Computed values

RuMo3Si8 (Cmmm), -1% uniaxial strain along [010]
functional: GGA-PBEsol
calculated band gap: 0.0 eV

AlB₃Sb₄ (Pmm2)
functional: HSE
calculated band gap: 0.0 eV

CdHgS2 (P3m1)
functional: GGA-PBE
calculated band gap: 0.2 eV

PbZrSr₂O₆ (Amm2), lattice parameters set to Sr₂ZrTiO₆ values
functional: GGA-PBEsol
calculated band gap: 1.6 eV

Ag₂SiTeO₆ (R3), biaxial ε_∥ = +2.4%, (0001) plane
functional: HSE06@PBE
remark: doubtful: the step to a band edge, which was taken from another method's bands, may not hold here
calculated band gap: 1.8 eV

Pd₄Sr₂As₂SbP (P4mm), biaxial ε_∥ = +1.6%, (100) plane
functional: GGA-PBEsol
calculated band gap: 0.0 eV

Cs2ZrF4Br2 (P4/mmm), -1% uniaxial strain along [001]
functional: SCAN
calculated band gap: 0.0 eV

Mo2STe3 (Imm2), -0.5% biaxial strain in the (010) plane
functional: rev-vdW-DF2
calculated band gap: 0.7 eV

Ba2ScNbO6 (P4/mmm)
functional: HSE
calculated band gap: 1.8 eV

Sc3In2N5 (I4/mmm)
functional: r²SCAN
calculated band gap: 0.7 eV

CoCu (P-6m2), +1.6% biaxial strain in the (10-10) plane, other dimensions held
functional: vdW-DF
calculated band gap: 0.0 eV

Sn₂CuAu (P3m1)
functional: r²SCAN+D3(BJ)
calculated band gap: 0.0 eV

spinel MgGa2O4 (Fd-3m)
functional: LDA
calculated band gap: 3.3 eV

SnGeSe4 (P2/m), +3% biaxial strain in the (100) plane
functional: PBE+D3(BJ)
calculated band gap: 0.0 eV

wurtzite-derived magnesium germanium nitride
functional: HSE06@PBE
calculated band gap: 4.1 eV
measured: MgGeN2 (Pna21): band gap = 4.28 eV (film, optical transmittance)

MgHgSeTe (R3m)
functional: GGA-PBE
calculated band gap: 0.0 eV